Gd2Fe15Ga2C3 in R-3m, rhombohedral by PBE+U -> maximum local spin moment 6.990 μ_B
MnBi2Te4 in R-3m, rhombohedral by LDA -> maximum local spin moment 4.181 μ_B; vs expt.: ordered moment = 4.04 μB (for Mn, 10 K, neutron powder diffraction)
BaMnSb2 in I4/mmm, +1.5% uniaxial strain along [001], other dimensions held by optB86b-vdW -> maximum local spin moment 3.585 μ_B; vs expt.: BaMnSb2 (I4/mmm): ordered moment = 3.95 μB (for Mn, at 4 K, by neutron diffraction, on a single crystal)
K2CoSe2O6 in C2/m, monoclinic by r2SCAN -> maximum local spin moment 2.700 μ_B
BeCuO2 in I-42d, tetragonal by vdW-DF-cx -> maximum local spin moment 0.580 μ_B
VZrTiS6, 2D slab by HSE03 -> maximum local spin moment 1.469 μ_B
YMn4Co3O12 in Im-3 by PBE+U -> maximum local spin moment 3.620 μ_B
LiBa2Fe3O6 in Fmmm, orthorhombic by PBE+U -> maximum local spin moment 3.690 μ_B
olivine LiMnPO4 by HSE06 -> maximum local spin moment 4.611 μ_B; vs expt.: ordered moment = 5.2 μB (olivine, for Mn, neutron diffraction)
super-tetragonal BiFeO3, ε_biax = +1.5% in the (001) plane by rev-vdW-DF2 -> maximum local spin moment 3.671 μ_B, E_strained − E_unstrained 3.400 meV atom⁻¹, average in-plane stress (tensile positive) 2.820 GPa; vs expt.: unstrained BiFeO3 (R3c): ordered moment = 3.75 μB (for Fe)
LiCu2NiF7 in C2/c, monoclinic by PBE+U -> maximum local spin moment 1.830 μ_B
Ba2Mn2Sb3Bi in Immm, orthorhombic, (001) plane strained biaxially by +3%, remaining dimensions unchanged by PBE -> maximum local spin moment 3.867 μ_B, E_strained − E_unstrained 15.35 meV atom⁻¹, average in-plane stress (tensile positive) 2.500 GPa
VO2(B) by HSEsol -> maximum local spin moment 1.082 μ_B
HfNbV2O8 in C2/m, spins ferromagnetic by PBEsol -> maximum local spin moment 1.378 μ_B
Ni-diopside (CaNiSi2O6) by r2SCAN -> maximum local spin moment 1.713 μ_B
CdMnS2 in Cm, monoclinic, uniaxial ε_[100] = +2.4%, ε⊥ = 0 by LDA -> maximum local spin moment 4.456 μ_B, E_strained − E_unstrained 3.523 meV atom⁻¹, uniaxial stress (tension positive) 2.167 GPa
Sr2MnTeO6 in I4/m, tetragonal by PBEsol -> maximum local spin moment 4.280 μ_B
MgMnSeTe in Pm, monoclinic, +2% strain applied along the [001] axis by PBEsol -> maximum local spin moment 4.176 μ_B, E_strained − E_unstrained 2.113 meV atom⁻¹, uniaxial stress (tension positive) 1.561 GPa
Gd2InGe2 in P4/mbm, tetragonal by PBE+U -> maximum local spin moment 6.950 μ_B
Li2MnV3O8 in R3m, rhombohedral, pressure: 8 GPa by PBE -> maximum local spin moment 4.057 μ_B
Ni5Ga4Ge in Cmcm, orthorhombic by PBE -> maximum local spin moment 0.000 μ_B
perovskite EuTiO3 in Pm-3m, cubic, (110) plane strained biaxially by +2.4%, remaining dimensions unchanged by PBEsol -> maximum local spin moment 6.499 μ_B, E_strained − E_unstrained 16.99 meV atom⁻¹, average in-plane stress (tensile positive) 9.637 GPa
Na2CoS2O6 in C2/m, monoclinic by r2SCAN -> maximum local spin moment 2.710 μ_B
NiW3 in Fm-3m, cubic, with the lattice vectors of TaW3 by LDA -> maximum local spin moment 0.000 μ_B